formula & space group & system & theory & volume [Å³/atom] & lab value \\
\hline
RhSbTeO6 & P-1 & - & r²SCAN+rVV10 & 12.2 & - \\
LiZn2GaSe4 & I-42m & - & r²SCAN+rVV10 & 22.6 & - \\
SnSe7 & P1 & - & r²SCAN+rVV10 & 27.2 & - \\
TlPd2O3 & R-3m & - & r²SCAN & 15.8 & - \\
BiSc2O5 & P21/c & - & r²SCAN+rVV10 & 12.6 & - \\
ZrNbSi2 & P21/m & - & r²SCAN & 16.4 & - \\
RbPbCl3 & I4mm & - & r²SCAN+rVV10 & 36.5 & - \\
Sc2VTe5 & C2/m & - & r²SCAN+rVV10 & 28.4 & - \\
ZnO & P42/mnm & - & r²SCAN & 12.3 & ZnO (P63mc): volume 11.90 Å³/atom (293 K, diffraction) \\
BaCaPtAs2 & Pnma & - & r²SCAN & 25.5 & - \\
Ta2Se5 & Pm & - & r²SCAN+rVV10 & 24.0 & - \\
Zr2RuO6 & I4/mmm & - & r²SCAN & 10.0 & - \\
Na4NbO5 & P-1 & - & r²SCAN & 12.5 & - \\
Fe2O3 (ferric oxide) & Pmma & - & r²SCAN+U & 11.1 & Fe2O3 (R-3c): volume 10.06 Å³/atom (diffraction) \\
Ca2PdZrO6 & P4/mmm & - & r²SCAN & 12.0 & - \\
Bi4O5S & Ccc2 & - & r²SCAN+rVV10 & 17.3 & - \\
CaMgRe2O6 & Pmc21 & - & HSE06 & 11.1 & - \\
ScAlNb2Te6 & Pnma & - & r²SCAN+rVV10 & 28.0 & - \\
SrSc2O2 & I4/mmm & - & r²SCAN & 20.4 & - \\
AgGaSnO2 & P1 & NSP calculation & r²SCAN+rVV10 & 14.2 & - \\
Zr2MnRu & Fm-3m & - & r²SCAN & 17.8 & - \\
FeSi2 (iron disilicide) & Pnma & - & r²SCAN & 12.4 & FeSi2 (P4/mmm): volume 12.88 Å³/atom (diffraction) \\
Al4O5 & P-1 & - & r²SCAN & 9.4 & - \\
MnS (manganese sulfide) & R-3m & - & r²SCAN+rVV10 & 20.9 & MnS (F-43m): volume 21.95 Å³/atom (diffraction) \\
KFeSiO4 & P21/c & - & r²SCAN+U & 15.1 & - \\
Zn3HfS5 & Pmma & - & r²SCAN+rVV10 & 20.0 & - \\
post-spinel NaRu2O4 & - & NSP calculation & r²SCAN & 10.4 & - \\
SiSe3 & Cmcm & - & r²SCAN+rVV10 & 25.7 & - \\
ZrO(C2O4) (zirconyl oxalate) & Pnma & - & r²SCAN+rVV10 & 10.1 & - \\
HgZnF4 & I41/a & - & r²SCAN & 13.1 & - \\
InRhVO6 & Pc & - & r²SCAN & 10.8 & - \\
GaNbWS5 & P-1 & - & r²SCAN+rVV10 & 18.2 & - \\